compound, symmetry, observed, theory, average volume per atom [Å³ per atom]
CuSn4, Ccce, -, PBEsol, 23
MgZnTe2, P-4m2, -, PET-OMat-S (machine-learned potential), 32
ScGaS3, P3m1, -, PET-OMat-S+D3(BJ) (machine-learned potential), 21
CdTe, -, volume 34.01 Å³/atom (diffraction), PBE+D3(BJ), 34
Hf2NbMo3N6, P-62m, -, PET-OMat-S (machine-learned potential), 11
AuPTeI, Pmc21, -, PBE, 30
Cs2SeBr6, Fm-3m, -, PET-MAD-S 1.6 (machine-learned potential), 36
Ga5AlAs6, C222, -, PBE, 24
In4AlSb5, R3m, -, PBEsol, 34
AlBN2, Amm2, -, rVV10, 11
Ba3Sn2RuO9, P-3m1, -, SevenNet-0 (machine-learned potential), 14
MgSiO3, C2/m, MgSiO3 (Pbca): volume 10.41 Å³/atom (diffraction), MACE-MPA-0 (machine-learned potential), 10
TlGaSeTe, R3m, -, PBE+D3(BJ), 30
Mg3ZnO4, C2/m, -, PBEsol, 9
SnGeO4, P21/c, -, SevenNet-0 (machine-learned potential), 10
TiNbVN3, C2, -, PET-OMAD-S (machine-learned potential), 9
ε-Cu3Sn, Pmmn, volume 14.05 Å³/atom (diffraction), MACE-MPA-0 (machine-learned potential), 14
La3YO4I4, I4mm, -, MACE-MPA-0+D3(BJ) (machine-learned potential), 25
SnGe3O8, Immm, -, PBEsol, 10
In2WO6, P42/mnm, -, PET-OMat-S (machine-learned potential), 13
BiSb3Te6, Pm, -, PET-OMat-S+D3(BJ) (machine-learned potential), 32
Ga2AlP2Sb, P3m1, -, PBE, 24
NaInO2, R-3m, -, LDA, 12
Ge3CSi16, P1, -, GFN1-xTB (tight binding), 21